Calculated properties

AuGa2 [Fm-3m]; PBEsol; formation energy -0.3 eV atom⁻¹
TaMoS2Se2 [P3m1]; PBE+D3(BJ); formation energy -0.9 eV atom⁻¹
ordered In0.5Ga0.5N [P3m1], P3m1 site ordering, fraction of unlike pairs = 38%; BLYP (remark: doubtful: it includes the strain energy of another functional's geometry); formation energy -0.1 eV atom⁻¹
tetragonal SrSnO3 [I4/mcm]; PBE; formation energy -2.2 eV atom⁻¹
GaS (gallium sulfide) [R-3m]; vdW-DF-cx; formation energy -0.8 eV atom⁻¹; vs expt.: GaS (P63/mmc): formation enthalpy -210 kJ/mol (298 K)
BiO2 (bismuth oxide) [P4_2/mnm], starting from the Imma phase; r2SCAN; formation energy -1.0 eV atom⁻¹
Pt-Sn compound PtSn4 [Ccce]; PET-MAD-S 1.6 (machine-learned potential); formation energy -0.2 eV atom⁻¹
Ti5SiC6 [P31m]; revTPSS (remark: doubtful: it includes the strain energy of another functional's geometry); formation energy -0.5 eV atom⁻¹
CdSnO2 (cadmium tin oxide) [P4mm]; vdW-DF2; formation energy -1.2 eV atom⁻¹
Hf2ZrS5Se [P3m1]; PBE+D3(BJ); formation energy -1.6 eV atom⁻¹
Tm2V17B2 [C2/m]; PBE; formation energy 0.1 eV atom⁻¹
VSnS2Se2 [P3m1]; PBE (remark: doubtful: it includes the strain energy of another functional's geometry); formation energy -0.5 eV atom⁻¹
RbCuO [I4/mmm], started as I-4m2; SCAN (remark: doubtful: it includes the strain energy of another functional's geometry); formation energy -1.1 eV atom⁻¹
Ag-Cu-Al compound AgCuAl4 [P4/mmm]; PET-OMAD-S (machine-learned potential); formation energy 0.1 eV atom⁻¹
LuAlZr2O7 (lutetium aluminum zirconium oxide) [Imma]; PBE (remark: doubtful: it includes the strain energy of another functional's geometry); formation energy -3.0 eV atom⁻¹
Cs2KCr2F9 [P63/mmc]; PBE+U; formation energy -3.1 eV atom⁻¹
Gd6Zn23Ge [Fm-3m]; PBE+U; formation energy -0.3 eV atom⁻¹
ordered Mg0.5Zn0.5GeO2 [Pm]; LDA (remark: doubtful: it includes the strain energy of another functional's geometry); formation energy -1.7 eV atom⁻¹
Zr2NO [R-3m]; PBEsol; formation energy -2.3 eV atom⁻¹
NaIrSi3 (sodium iridium silicide) [I4mm]; SevenNet-0 (machine-learned potential) (remark: doubtful: it relaxed to a cell whose proportions differ from the given one's by over 8%); formation energy -0.4 eV atom⁻¹
YVO3 [Pm-3m]; PBEsol; formation energy -2.8 eV atom⁻¹
Al4AsP3 [P-43m]; PBEsol; formation energy -0.5 eV atom⁻¹
ordered Sn0.0625Ge0.0625Si0.875 [P-42m]; optB86b-vdW (remark: doubtful: it includes the strain energy of another functional's geometry); formation energy 0.1 eV atom⁻¹
Pb2SSe [P-4m2]; AM05; formation energy -0.4 eV atom⁻¹